r2SCAN predicts that CaLa$_2$CoNi (#6) has a computed energy band gap of 0.00 eV.

HSE06 gives InGa$_4$P$_5$ (#44) (in the InGa$_4$As$_5$ lattice) a computed energy band gap of 1.43 eV.

r2SCAN predicts that SrTiO$_3$ (#148) (+3% (10$\bar{1}$0) biaxial strain) has a computed energy band gap of 3.96 eV. Measurements on unstrained SrTiO3 (Pm-3m) find a band gap of 3.2 eV (powder, photoelectrochemical photocurrent spectrum).

SCAN+rVV10 predicts that Au2Sn (P4/nmm) has a computed energy band gap of 0.00 eV.

HSE06 gives NbPd$_2$Cu (#123) a computed energy band gap of 0.00 eV.

HSE06 predicts that Be2Zn3S2Se3 (R3m) has a computed energy band gap of 3.03 eV.

HSE06+D3(BJ) gives Pt$_2$Se$_3$Te (#156) (+2% [1$\bar{1}$00] uniaxial strain, lateral dimensions fixed) a computed energy band gap of 0.00 eV.

PBEsol gives ScBi$_2$SbS$_6$ (#1) (ε_[001] = +2.4%, uniaxial) a computed energy band gap of 1.50 eV.

HISS+SOC predicts that MgCd$_2$Te$_3$ (#9) has a computed energy band gap of 2.16 eV.

HSE06 predicts that GaAl2B2As5 (R3m) has a computed energy band gap of 1.00 eV.

HSE06 predicts that Be2Zn3CdSe2Te4 (C2) has a computed energy band gap of 2.20 eV.

r2SCAN+SOC predicts that TaNb$_5$S$_6$ (#162) (+3% biaxial (0001) strain at constant perpendicular cell length) has a computed energy band gap of 0.00 eV.

r2SCAN+rVV10 predicts that Na$_4$GaI$_2$Cl$_3$ (#8) has a computed energy band gap of 3.65 eV.

GW (G₀W₀@HSE06) gives Cd$_2$P$_2$O$_7$ (#12) (in the Co$_2$P$_2$O$_7$ lattice) a computed energy band gap of 6.51 eV.

HSE06 gives Hg$_2$Ag$_3$ (#12) a computed energy band gap of 0.00 eV.

GW (G₀W₀@r2SCAN) predicts that Sn$_2$Ge$_2$STe$_2$Se (#6) has a computed energy band gap of 0.77 eV.

WC gives TaVWRu (P4mm) (-1.5% uniaxial strain along [110]) a computed energy band gap of 0.00 eV.

HSE06 gives Mg$_3$CdO$_4$ (#156) (in the Mg$_3$ZnO$_4$ lattice) a computed energy band gap of 2.62 eV.

HSE06 gives RbKInF$_5$ (#47) a computed energy band gap of 6.83 eV.

BEEF-vdW gives Si3As4 (P63/m) a computed energy band gap of 0.00 eV.

HSE06 gives BaCaN$_4$ (#5) (-1% (001) biaxial strain) a computed energy band gap of 0.00 eV.

DD-RSH-CAM predicts that SbI3Br2Cl6 (P-1) has a computed energy band gap of 3.07 eV.

HSE06 gives TaP$_2$ (#12) a computed energy band gap of 0.00 eV.

PBEsol gives RuCd$_2$ (#140) a computed energy band gap of 0.00 eV.

r2SCAN+D3(BJ) predicts that Ba2SrH3O3Br3 (R3) (+2% uniaxial strain along [11-20]) has a computed energy band gap of 4.80 eV.

DD-r2SCANH gives Fr$_6$Se$_2$IBr (#187) (-1% (0001) biaxial strain) a computed energy band gap of 3.35 eV.

HSEsol predicts that Y$_2$TeH$_4$ (#166) has a computed energy band gap of 1.66 eV.

HSE06 gives CaPd$_2$SiAs (#107) a computed energy band gap of 0.00 eV.

LDA predicts that SrCuSn (#194) has a computed energy band gap of 0.00 eV.

DD-PBE0 gives Mg4ZnO5 (Immm) (-3% biaxial strain in the (010) plane) a computed energy band gap of 6.76 eV.

HSE06 gives Nb2TaC3 (Immm) a computed energy band gap of 0.00 eV.

HSE06 gives CaMgAgLa (Imm2) a computed energy band gap of 0.00 eV.